{"formula": "LaTaO₄", "sg": "Cmc2₁", "xc": "PBEsol", "modulus of rigidity (Hill average) [GPa]": 69.98, "E_VRH [GPa]": 178.6, "isotropic Poisson ratio (VRH)": 0.276, "polycrystalline longitudinal sound velocity [km/s]": 5.358, "transverse acoustic velocity v_T in polycrystalline form [km/s]": 2.981, "θ_D from the mean sound velocity [K]": 415.2}
{"formula": "Ge₂SSe", "sg": "Pmc2₁", "case": "sheet, 2-layer", "xc": "HSE06@PBE", "calculated band-gap energy [eV]": 1.7, "measured": "bulk Ge2SSe (alloy, Pnma): band gap = 1.28 eV (optical absorption)"}